First-principles data

Compound, Symmetry, Functional, Result, measured
Ni4FeGd, #51, "phonons alone in PBEsol, with the spins held in order, at 300 K", electron mean free path due to electron-phonon scattering at 300 K 14.3 nm; intrinsic (phonon-limited) resistivity ρ at 300 K 16.98 μΩ cm, -
Ga2ZnGeN4, #82, DD-r2SCANH with spin-orbit coupling, computed Eg 3.29 eV, "Ga2ZnGeN4 (alloy, P63mc): band gap 3.02 eV"